First-principles data

compound  symmetry  system  functional  atomic volume [Å^3/atom]  experiment
O3-RhNaO2  No. 166  -  r²SCAN  11  volume 10.75 Å³/atom (diffraction)
MgIn14SnO24  P-1  -  r²SCAN  13  -
AlB2-type NbB2  P6/mmm  -  r²SCAN  9  -
K3TaSe4  Pnma  -  r²SCAN+rVV10  32  -
Mn3Al4  I4/mmm  -  revTPSS  12  -
Nb4Zr  No. 12  -  r²SCAN  19  -
CuIn3P2Te2  P-4m2  -  r²SCAN+rVV10  28  -
DyHf4Ru5  P4/mmm  -  r²SCAN  17  -
AlZrHf2  No. 194  -  r²SCAN  21  -
lithium scandium oxide (LiScO2)  No. 141  -  r²SCAN  10  -
AlReGe  No. 107  -  r²SCANh  14  -
WTe7S8O32  No. 1  -  r²SCAN  16  -
SnSbSe2Cl  No. 12  -  r²SCAN+rVV10  29  -
Hf8Cr8ZnAg7S32  No. 42  -  r²SCAN  20  -
SrRb4Cl6  No. 167  -  r²SCAN+rVV10  33  -
Sc8C3NCl4  No. 166  no spin  r²SCAN  16  -
NbCoRu  I4mm  -  r²SCAN  14  -
ZrNbAl6  P4/mmm  -  r²SCAN  17  -
Tl2I3O9  No. 2  -  r²SCAN  18  -
AuV5  No. 165  -  r²SCAN  14  -
Ru4Mn2BaO11  No. 15  -  r²SCAN  11  -
MoNbTa  No. 42  -  r²SCAN  17  -
Ti2MnSr3O9  No. 123  -  r²SCAN  12  -
ZnCaSe2  No. 31  -  r²SCAN+rVV10  24  -
CeSbSe  P4/nmm  -  r²SCAN+rVV10  27  -
Tb3ThN4  Cmmm  -  r²SCAN  16  -
Li8Mn4O11  P1  -  r²SCAN  9  -
Bi2Se  P-3m1  -  r²SCAN+rVV10  32  -
La2NiIr  Amm2  -  r²SCAN  23  -
Pd3IrLa2Ge4  No. 99  -  r²SCAN  19  -
Y17NiZr6O36  P1  -  r²SCAN  14  -
Zr3GaO  Cmcm  -  r²SCAN  17  -